O3-NaTiS2: theory against experiment

Lattice constant c
- calculated, DFT-r2SCAN: 19.96 Å
- calculated, DFT-PBE: 20.1 Å
- lab: 20.6 Å (α-NaFeO2 type, hexagonal axes)
- lab: 20.58 Å

Lattice constant a
- calculated, DFT-r2SCAN: 3.533 Å
- calculated, DFT-PBE: 3.564 Å
- lab: 3.469 Å (diffraction)

Volume
- calculated, DFT-PBE: 18.4 Å³/atom
- calculated, SevenNet-l3i5 (machine-learned potential): 18.49 Å³/atom
- calculated, DFT-PBEsol: 17.49 Å³/atom
- calculated, optB88-vdW: 18.32 Å³/atom
- calculated, DFT-r2SCAN: 18.35 Å³/atom
- calculated, MACE-MPA-0 (machine-learned potential): 18.34 Å³/atom
- calculated, r²SCAN+rVV10: 18.11 Å³/atom
- lab: 17.87 Å³/atom (diffraction)